First-principles data

| Compound | Symmetry | System | lab value | Theory | Remark | Result |
|---|---|---|---|---|---|---|
| AcRh | Cmcm | - | - | DFT-r2SCAN | - | formation energy -0.70 eV atom⁻¹ |
| monoclinic La2BN3 | P21/c | - | - | DFT-r2SCAN | - | D_calc 6.30 g/cm³; E_hull (compound itself excluded from the hull) 110 meV/atom; cohesive energy (E_coh) 6.20 eV atom⁻¹ |
| monoclinic magnesium tantalum nitride Mg2TaN3 | P21/c | - | - | DFT-PBEsol | - | bulk modulus 180 GPa |
| orthorhombic zinc rhodium fluoride ZnRhF7 | Imma | - | - | DFT-r2SCAN | the magnetic order is undecided | magnetic moment per atom 0.22 Bohr magnetons per atom |
| Sm3Sc(HO2)(SeO4)4(OH)3·4H2O | P1 | gap: HSE06 | - | the Bethe-Salpeter equation (on r2SCAN's bands) | - | BSE-calculated electron–hole binding energy of the lowest-lying spin-singlet exciton 1.574 eV; E(first non-dark singlet) − E(S_1) 247 meV |
| tetragonal manganese iron oxide Mn2Fe3O2 | I4/mmm | - | - | DFT-r2SCAN | - | modulus of rigidity 71 GPa; Young's modulus E 179 GPa |
| orthorhombic AlZnSbTe | Pca21 | - | - | r2SCAN+rVV10 | - | magnetic moment per atom 0.00 Bohr magnetons per atom |
| Cs3K(TeO3)2 | P321 | - | - | r2SCANh | - | calculated E_g 4.63 eV |
| rhombohedral cobalt aluminum oxide CoAlO3 | R32 | - | - | DFT-r2SCAN | - | modulus of rigidity 167 GPa; Young's modulus E 414 GPa |
| (2-1-12)-oriented trigonal mercury cadmium fluoride HgCd2F6 surface | P3112 | - | - | r2SCAN+rVV10 | - | surface energy γ 0.66 J/m2 |
| cubic La | I-43m | - | La (Fm-3m): band gap = 0 eV (a metal, no gap) | r2SCAN+rVV10 | - | calculated E_g 0.00 eV |
| orthorhombic HgCuTeBr | Pmma | - | - | DFT-r2SCAN | - | magnetic moment per atom 0.00 Bohr magnetons per atom |
| CsBaBi2Ta3O12 | R-3m | - | - | DFT-r2SCAN | - | calculated lowest direct bandgap 4.17 eV |
| BeSnP2 | P-4m2 | - | - | r2SCAN+rVV10 | - | calculated lowest direct bandgap 1.61 eV |
| cubic CoSeS | P213 | - | - | DFT-r2SCAN | - | maximum local magnetic moment 1.08 μ_B; magnetisation μ_0M 0.25 T; abs(P(E_F)) 100 %; E(lowest non-FM order) − E(FM) 87 meV per magnetic atom |
| orthorhombic yttrium nickel silicide YNiSi3 | Cmmm | - | - | DFT-r2SCAN | - | magnetic moment per atom 0.00 Bohr magnetons per atom |